Sr3LaMn2O8 (space group Amm2)
functional: r2SCAN+U
mean atomic volume: 13.2 A^3/atom

BaFe3(CO3)4 (space group R3)
functional: r2SCAN+U
mean atomic volume: 11.3 A^3/atom

Gd2SnH2 (space group I4/mmm)
functional: DFT-r2SCAN
mean atomic volume: 17.7 A^3/atom

BaMn2Ti2O7 (barium manganese titanium oxide) (space group Imm2)
functional: r2SCAN+U
mean atomic volume: 13.4 A^3/atom

Pd-Au-In compound Pd6Au5In (space group Immm)
functional: DFT-r2SCAN
mean atomic volume: 16.4 A^3/atom

Ag-Au-Zn compound Ag3Au2Zn3 (space group Pmmm)
functional: DFT-r2SCAN
mean atomic volume: 16.1 A^3/atom

Y5Zn2 (space group C2/c)
functional: DFT-r2SCAN
mean atomic volume: 28.0 A^3/atom

Ni15CuSn4 (space group P4/mmm)
functional: DFT-r2SCAN
mean atomic volume: 12.2 A^3/atom

C22H36N2O8S2 (space group P-1)
functional: r2SCAN+rVV10
mean atomic volume: 8.6 A^3/atom

V10Ge6B (space group P-31m)
functional: DFT-r2SCAN
mean atomic volume: 13.2 A^3/atom

CaAu4Al8Si (space group P4mm)
functional: DFT-r2SCAN
mean atomic volume: 18.5 A^3/atom

SrCuMgF6 (strontium copper magnesium fluoride) (space group P-31c)
functional: DFT-r2SCAN
mean atomic volume: 13.8 A^3/atom

potassium tetrabromoindate (space group Pnna)
functional: r2SCAN+rVV10
mean atomic volume: 34.5 A^3/atom
observed: volume 35.49 Å³/atom (diffraction)

Ti-Ni compound Ti2Ni3 (space group Cmcm)
functional: DFT-r2SCAN
mean atomic volume: 12.6 A^3/atom

RbEu2Cl6 (space group P-31m)
functional: r2SCAN+rVV10
mean atomic volume: 33.9 A^3/atom

SrAg2Ga2 (space group I4/mmm)
functional: DFT-r2SCAN
mean atomic volume: 21.9 A^3/atom

La3MgAl (space group Cmcm)
functional: DFT-r2SCAN
mean atomic volume: 31.2 A^3/atom

RbCaSbS4 (space group P2_1/m)
functional: r2SCAN+rVV10
mean atomic volume: 28.4 A^3/atom

Pt-In-Ga compound Pt8InGa2 (space group C2/m)
functional: DFT-r2SCAN
mean atomic volume: 15.6 A^3/atom

La4PtSn8 (space group Pmm2)
functional: DFT-r2SCAN
mean atomic volume: 28.7 A^3/atom

La-Fe-Ga compound La3Fe7Ga2 (space group R-3m)
functional: DFT-r2SCAN
mean atomic volume: 17.5 A^3/atom

Ca2Pd3CuSb4 (calcium palladium copper antimonide) (space group P-4m2)
functional: DFT-r2SCAN
mean atomic volume: 22.4 A^3/atom

disodium trisilicate (space group C2/c)
functional: DFT-r2SCAN
mean atomic volume: 10.1 A^3/atom

NH4AlBP2O8(OH) (space group P2_1/c)
functional: DFT-r2SCAN
mean atomic volume: 9.3 A^3/atom
observed: volume 9.30 Å³/atom (295 K, diffraction)